With BEEF-vdW, we obtain for Mg$_{2}$ZrZn$_{6}$ [P6/mmm] an average volume per atom of 17.5 Å³ per atom.
Calculations on La$_{2}$ZnAl$_{3}$ [R$\bar{3}$m] with DFT (PBEsol) yield a bulk modulus K of 70 GPa.
Calculations on zirconium monotelluride (ZrTe) [P6$_{3}$mc] with PET-OMAD-S (machine-learned potential) yield an energy per atom referenced to the P$\bar{6}$m2 structure of 642.6 meV/atom.
Calculations on Nb$_{3}$Mo$_{3}$RuRh [Pmm2] with DFT (PBEsol) yield a calculated electronic band gap of 0.00 eV.
With PET-OMat-S (machine-learned potential), we obtain for Mo$_{2}$IrNi [P4/mmm] an E$_{form}$ of -0.15 eV/atom.
With DFT (PBEsol), we obtain for ordered Sn$_{0.5}$Si$_{0.5}$O$_{2}$ [P2/c] an orientationally averaged refractive index in the long-wavelength limit of 2.039.
With DFT (PBEsol), we obtain for In$_{5}$GaAs$_{3}$PSb$_{2}$ [P1] an E$_{form}$ of -0.14 eV/atom.
Calculations on Ba2PdAuP2 [P-6m2] with hybrid DFT (HSE06) (remark: doubtful: the average over energy may be far from the value at the Fermi level itself, and can even change the other way) yield an average DOS within approximately ±0.2 eV of the Fermi level of 0.171 states/eV per atom.
With HSE03, we obtain for zirconium carbosulfide MAX phase [P6$_{3}$/mmc] (-1.5% biaxial strain in the (10-10) plane) an average DOS within approximately ±0.2 eV of the Fermi level of 0.184 states/eV per atom.
Calculations on ordered W$_{0.5}$Mo$_{0.5}$ [P2$_{1}$/m] with hybrid DFT (HSE06) yield a calculated electronic band gap of 0.00 eV.
Calculations on zirconium diselenide (ZrSe$_{2}$) [R$\bar{3}$m] with rVV10 yield a maximum zone-centre vibrational frequency of the computational cell of 241.7 1/cm.
Calculations on Al$_{3}$NiPt$_{4}$ [I4/mmm] with PBEsol+DMFT yield a largest long-lived d-shell local moment in the paramagnetic state of 0.202 μB, a largest instantaneous d-shell magnetic moment of 1.012 μB and a ratio of the quasiparticle effective mass to the band mass of 1.347.
With DFT (PBEsol), we obtain for AgAlF$_{6}$ [R$\bar{3}$] (remark: doubtful: a missing or small moment may come from starting with too little spin, or none) a wavenumber of the lowest-lying optical phonon at the Brillouin zone centre (negative if imaginary) of -55.65 1/cm.
Calculations on TiAg2 [Cmmm] with PET-OMat-S (machine-learned potential) yield a wavenumber of the lowest-lying optical phonon at the Brillouin zone centre (negative if imaginary) of 84.19 1/cm.
Experimentally, ZrPdSn (F-43m) has a volume of 21.05 Å³/atom (diffraction). With r2SCAN+rVV10, we obtain for half-Heusler ZrPdSn an average volume per atom of 21.3 Å³ per atom.
In the lab, unstrained MoTe2 (2H, P63/mmc) shows a band gap of 0.88 eV (300 K, infrared measurement at ambient conditions). Calculations on 2H-molybdenum ditelluride (+4.5% shear strain between [1-100] and [0001]) with hybrid DFT (HSE06) yield a calculated electronic band gap of 1.16 eV.
Calculations on CaHfN$_{2}$ [P4/nmm] with PET-OMat-S (machine-learned potential) yield an E$_{form}$ of -1.49 eV/atom.
Calculations on Rb$_{2}$PdH$_{6}$ [Fm$\bar{3}$m] (at 3 GPa) with hybrid DFT (HSE06) yield a calculated electronic band gap of 4.31 eV.
Calculations on Sr$_{3}$CdIn$_{6}$O$_{12}$Te [R3m] with r2SCAN+D3(BJ)-ATM yield a one-third of the trace of the high-frequency dielectric tensor of 3.467 and an orientationally averaged refractive index in the long-wavelength limit of 1.862.
With DFT (r2SCAN), we obtain for LuAl$_{2}$Si$_{2}$ [P$\bar{3}$m1] (-0.8% biaxial strain in the (0001) plane) a wavenumber of the lowest-lying optical phonon at the Brillouin zone centre (negative if imaginary) of 155.0 1/cm.
With DFT (PBEsol), we obtain for LiPdP [F$\bar{4}$3m] an elastic stiffness constant C$_{44}$ of 32.36 GPa, an orientationally averaged unscreened plasma frequency of 7.237 eV, a product of resistivity and electron mean free path, averaged over directions of 7.235 10⁻¹⁶ Ω m², a Poisson's ratio ν$_{H}$ in the Hill approximation of 0.361, a longitudinal sound speed in the polycrystalline material of 5.153 km s⁻¹ and an isotropic aggregate V$_{S}$ of 2.404 km s⁻¹.
Calculations on Y$_{2}$SeS$_{2}$ [C2/c] with vdW-DF3-opt1 yield an E$_{form}$ of -2.16 eV/atom.
With DFT (PBEsol), we obtain for ordered AlAs$_{0.25}$Sb$_{0.75}$ [R3m] (remark: without LO-TO splitting) a highest-frequency Γ mode without LO–TO splitting of 353 1/cm.
With hybrid DFT (HSE06), we obtain for KLaTl$_{2}$I$_{6}$ [R3] a density of 4.430 g/cm3, a mean nearest-neighbor separation of 3.282 Å, a unit-cell edge length a of 8.758 Å, a length of lattice vector c of 22.82 Å and an average nearest-neighbor distance at the 6-coordinate K site of 3.565 Å.
Calculations on LiRuAs [P$\bar{6}$2m] with optB88-vdW yield an E$_{form}$ of -0.39 eV/atom.
Calculations on Cs$_{2}$CaCd$_{2}$Te$_{4}$ [C2/m] with PET-MAD-S 1.6 (machine-learned potential) yield a bulk modulus K of 20 GPa.
Calculations on ordered Rh$_{3}$As$_{1.5}$P$_{0.5}$ [Fmm2] with DFT (r2SCAN) yield a density of 9.649 g/cm3, a mean nearest-neighbor separation of 2.362 Å, a unit-cell edge length a of 6.756 Å, a unit-cell edge length b of 6.996 Å, a length of lattice vector c of 12.72 Å and an average nearest-neighbor distance around P (CN = 7) of 2.405 Å.
With PET-OMAD-S (machine-learned potential), we obtain for rhombohedral LaCuO$_{3}$ (-0.5% biaxial strain in the (10-10) plane) a strain energy of 0.326 meV/atom and a ⟨σ$_{∥}$⟩ (tension positive) of -0.967 GPa.
With DFT (PBEsol), we obtain for AlY$_{2}$Sc [P4/mmm] an elastic stiffness constant C$_{13}$ of 51.39 GPa, an elastic stiffness constant C$_{33}$ of 63.52 GPa, an elastic stiffness constant C$_{44}$ of 51.23 GPa, an orientationally averaged unscreened plasma frequency of 2.960 eV, a Drude plasma frequency for light polarized in the basal plane of 2.998 eV and a c-axis Drude plasma frequency of 2.884 eV.
With PET-OMat-S (machine-learned potential), we obtain for WCuNi$_{2}$ [I$\bar{4}$m2] (remark: without LO-TO splitting) a highest-frequency Γ mode without LO–TO splitting of 252 1/cm.
Calculations on anti-CdI2-type dititanium oxide [P$\bar{3}$m1] with DFT (PBEsol) yield an average DOS within approximately ±0.2 eV of the Fermi level of 0.363 states/eV per atom, a ⟨v$_{F}$⟩ of 3.699 10⁵ m/s, a modulus of rigidity (Hill average) of 112.0 GPa, an aggregate Young's modulus Y (VRH) of 282.5 GPa, an elastic stiffness constant C$_{11}$ of 354.5 GPa and an elastic stiffness constant C$_{12}$ of 92.82 GPa.
With DFT (PBEsol), we obtain for YTiInGa [F$\bar{4}$3m] (on the lattice of YScInGa) a calculated electronic band gap of 0.00 eV.